Computed values

Task: estimate the WC result for Ag5CuSn2 [Pmm2] (+3% biaxial strain in the (001) plane).
Answer: density of states within about 0.2 eV of the Fermi level 0.256 states/eV per atom

Q: What does GGA-PBE give for In8PAs7 [R3] (-1.5% uniaxial strain along [1-100])?
A: The volume is 26.5 Å³ per atom.

Q: What does PBE+D2 give for GeSn2Te3 [P-3m1] ((0001) in-plane biaxial strain of +2%)?
A: The calculated band gap is 0.00 eV.

Q: What does GGA-PBE give for wurtzite InN [P63mc]?
A: The lattice constant a is 3.583 Å, the lattice constant c is 5.793 Å, the density is 6.643 g/cm³ and the mean distance to the nearest neighbour is 2.185 Å.
As measured, it has a = 3.538, c = 5.703 Å (wurtzite) and a density of 6.88 g/cm³ (wurtzite, 300 K).

Q: What does PBE+U give for EuRe6Fe6 [Immm]?
A: The lattice constant a is 5.002 Å, the lattice constant b is 8.796 Å and the lattice constant c is 8.874 Å.

Task: estimate the PW91 result for Ge2W [I4/mmm].
Answer: density of states within about 0.2 eV of the Fermi level 0.301 states/eV per atom and mean Fermi velocity 4.574 10⁵ m/s

Q: What does rev-vdW-DF2 give for Al2NP [P3m1]?
A: The formation energy is -0.52 eV per atom.

Task: estimate the revPBE result for MnFe2CoNi8 [P4/mmm].
Answer: net magnetic moment 1.31 μB per atom

Q: What does SevenNet-0 (machine-learned potential) give for InN7Sc6 [R-3m] (remark: without LO-TO splitting)?
A: The highest zone-center phonon frequency is 638 cm⁻¹.

Q: What does PBE+U give for CsZnFeF6 [Imma]?
A: The volume is 16.6 Å³ per atom.

Q: What does GFN1-xTB (tight binding) give for GeSi4C5 [I-4m2]?
A: The elastic Debye temperature is 890.6 K.

Q: What does GGA-PBEsol give for Ge6Si5Zr [C2] (remark: without LO-TO splitting)?
A: The highest zone-center phonon frequency is 387 cm⁻¹.

Task: estimate the GGA-PBEsol result for AsIn2N [R3m].
Answer: calculated band gap 0.00 eV

Task: estimate the GGA-PBE result for CaLi4MgSn2 [R-3m].
Answer: formation energy -0.41 eV per atom

Task: estimate the LDA result for TeTl [I4/mcm].
Answer: density 9.171 g/cm³, mean distance to the nearest neighbour 3.043 Å, lattice constant a 8.174 Å, lattice constant c 7.196 Å and mean distance from the Te site to its 2 nearest neighbours 2.905 Å
In experiments on TeTl (tetragonal, I4/mcm), the density is 8.42 g/cm³.

Task: estimate the LDA result for IrNi2PtSi4 [Pm].
Answer: density of states within about 0.2 eV of the Fermi level 0.266 states/eV per atom